DFT results

Formula  Symmetry  Case  Theory  Result  measured
Mg3FeF8  Cmmm  -  PBEsol+U  mean electron mass 0.52 electron masses  -
h-BN  P63/mmc  +2% biaxial strain in the (0001) plane  LDA  volume 9.1 Å³ per atom  unstrained BN (P63/mmc): volume = 9.04 Å³/atom (diffraction)
chalcopyrite LiInS2  -  -  PET-OMat-S+D3(BJ) (machine-learned potential)  volume 22.1 Å³ per atom  LiInS2 (Pna21): volume = 22.43 Å³/atom (diffraction)
GaN  -  -  LDA  elastic Debye temperature 622.3 K  Debye temperature = 600 K (298 K)